DFT results

compound, space group, experiment, method, remark, result
Ca2NiIr3Sn4, "P-4m2, no. 115", -, r2SCAN meta-GGA, -, Ir–Sn nearest-neighbor distance 2.60 angstrom; Ni–Sn nearest-neighbor distance 2.60 angstrom; Ca–Sn nearest-neighbor distance 3.37 angstrom
KTl2TaS4, "Pmn21, no. 31", -, r2SCAN+rVV10, -, number of electrons in occupied 3p states per S atom 4.7; S 3p-band center vs. VBM (occupied states) -1.98 eV
Li2Fe(CO3)(PO4), "P-1, no. 2", -, r2SCAN+U, -, Fe-site V_zz -1.44 ×10²¹ V/m²; asymmetry parameter of the electric field gradient at Fe 0.74; C-site V_zz 3.05 ×10²¹ V/m²; asymmetry parameter of the electric field gradient at C 0.35; P-site V_zz -1.43 ×10²¹ V/m²; asymmetry parameter of the electric field gradient at P 0.47
Cu3(PO4)2, "P21/c, no. 14", -, r2SCAN meta-GGA, -, spacing between the uppermost valence band and the next one of like spin 0.04 eV
YPd7Bi2, "I4/mmm, no. 139", -, r2SCAN meta-GGA, -, DOS(E_F) (with SOC) 0.30 per eV per atom
C12H12N2O4S2, "C2/c, no. 15", -, r2SCAN+rVV10, -, mean net atomic charge of C from Bader analysis 0.43 e; mean net atomic charge of H from Bader analysis 0.16 e; mean net atomic charge of O from Bader analysis -1.18 e; mean net atomic charge of N from Bader analysis -1.30 e; mean net atomic charge of S from Bader analysis 0.15 e
RuOBrCl, "Imm2, no. 44", -, r2SCAN+rVV10, -, average electron effective mass 0.50 m_e
Cs2Sb4S7, "P21/c, no. 14", -, r2SCAN+rVV10, -, theoretical band gap 1.80 eV
CdGe2Br6, "C2/m, no. 12", -, r2SCAN+rVV10, -, E_hull 13 meV per atom; cohesive energy 2.75 eV/atom; theoretical density 4.69 g/cc
C30H38O6, P-1, -, r2SCAN+rVV10, -, DOS effective mass m_d* of the conduction band 5.4 m_e; effective density of states at the conduction band edge at room temperature 3.2e+20 cm⁻³; spacing of the two lowest CBs 1.23 eV; effective mass of a hole (m*_h) 4.8 m_e; hole density-of-states effective mass 7.6 m_e; effective DOS N_v (T = 300 K) 5.2e+20 cm⁻³
KNaCuP2O7, P21/c, -, r2SCAN meta-GGA, -, bulk modulus K 43 GPa
Y2Se2S, "Cmcm, no. 63", -, r2SCAN meta-GGA, -, bulk modulus K 74 GPa
Y(CO3)F, "P-62m, no. 189", -, r2SCAN meta-GGA, -, c-axis hole effective mass 0.86 m_e
Pd2Pt5Zn, "I4/mmm, no. 139", -, r2SCAN meta-GGA, "metallic, and in good metals electrons carry most of the heat", bulk modulus divided by modulus of rigidity 3.20; longitudinal sound velocity 4.33 km s⁻¹; transverse sound velocity 2.04 km s⁻¹; mean acoustic wave velocity 2.29 km s⁻¹; θ_D 277 K; theoretical minimum κ_L 0.77 W/(m K)
C12H22Cl2CoN2O12, "P-1, no. 2", -, r2SCAN+U+rVV10 shifted to the HSE06 gap, -, long-wavelength index of refraction 1.67; ε_∞ 2.80; refractive index at a wavelength of 589 nm 1.71; Δn (long-wavelength limit) 0.334; birefringence (λ = 589 nm) 0.381; ν_d 25
ZrCo4Ge6, I-42m, -, r2SCAN meta-GGA, -, ΔH_f -0.18 eV/atom
Ir3Ga, "Imm2, no. 44", -, r2SCAN meta-GGA, -, DOS(E_F) (with SOC) 0.75 per eV per atom
Ba2CoO4, "P21/c, no. 14", -, r2SCAN+U, -, spacing between the uppermost valence band and the next one of like spin 0.00 eV
Li3CmTe3, "R-3, no. 148", -, r2SCAN+rVV10, -, abs(m_s) on Cm (SOC) 6.67 Bohr magnetons
Mg3Au2Ga3, "Cmcm, no. 63", -, r2SCAN meta-GGA, -, V/N 18.7 Å3/atom
Sr2CuO2Cl2, "I4/mmm, no. 139", "optical gap = 2.0 eV (roughly, at the peak of the charge-transfer exciton, at an unstated temperature, from the optical absorption spectrum)", HSE06 hybrid DFT, -, theoretical band gap 2.73 eV
Sc6CoZn3, P21/m, -, r2SCAN meta-GGA, -, average Bader volume of Sc 13.3 Å3; average Bader volume of Co 28.6 Å3; average Bader volume of Zn 27.3 Å3
Ca3Ag4Bi4, Immm, -, r2SCAN+rVV10, -, mean net atomic charge of Ca from Bader analysis 1.41 e; mean net atomic charge of Ag from Bader analysis -0.27 e; mean net atomic charge of Bi from Bader analysis -0.78 e
Be4B, "P4/nmm, no. 129", "longitudinal speed of sound = 12.75 km/s (ceramic, contains BeO and BeB2 impurities, some porosity), transverse speed of sound = 8.38 km/s (ceramic, contains BeO and BeB2 impurities, some porosity)", r2SCAN meta-GGA, "metallic, and in good metals electrons carry most of the heat", bulk modulus divided by modulus of rigidity 0.88; longitudinal sound velocity 13.4 km s⁻¹; transverse sound velocity 8.99 km s⁻¹; mean acoustic wave velocity 9.82 km s⁻¹; θ_D 1471 K; theoretical minimum κ_L 4.4 W/(m K)
MnRu4Ge3, "I4/mmm, no. 139", -, r2SCAN meta-GGA, -, net magnetic moment μ 0.00 μ_B/atom
RbLiOsCl6, P312, -, r2SCAN+rVV10, -, average Bader volume of Rb 28.5 Å3; average Bader volume of Li 3.5 Å3; average Bader volume of Os 13.8 Å3; average Bader volume of Cl 30.5 Å3
Sc2TiNiIr2Al3, "Amm2, no. 38", -, r2SCAN meta-GGA, -, V/N 15.8 Å3/atom
Fe2PdBr6Cl2, "P-3, no. 147", -, r2SCAN+U+rVV10, -, number of electrons in occupied 3p states per Cl atom 5.5; Cl 3p-band center vs. VBM (occupied states) -1.96 eV
Ta2Nb5W5, "C2/m, no. 12", -, r2SCAN meta-GGA, -, width of the energy range where the principal components of Re ε differ in sign 0.00 eV; average imaginary part of the interband relative permittivity (800–2500 nm) 34
Ca3Cu2Ga4, C2/m, -, r2SCAN meta-GGA, -, shear elastic modulus 34.8 GPa; Young's modulus of elasticity 85.5 GPa; Poisson's ratio σ 0.23; theoretical density 4.76 g/cc; bulk modulus B 46.6 GPa; A_U 1.2
TaMnSi2, Immm, -, r2SCAN meta-GGA, -, ΔH_f -0.45 eV/atom
LaPt2In, "Amm2, no. 38", -, r2SCAN meta-GGA, -, plasma frequency 3.88 eV; RMS Fermi velocity 6.95 ×10⁵ m/s; product of resistivity and mean free path 24.3 ×10⁻¹⁶ Ω m²; minimum unscreened plasma frequency 1.83 eV; largest principal value of ω_p 4.79 eV; product of resistivity and electron mean free path along the most favourable axis 16.0 ×10⁻¹⁶ Ω m²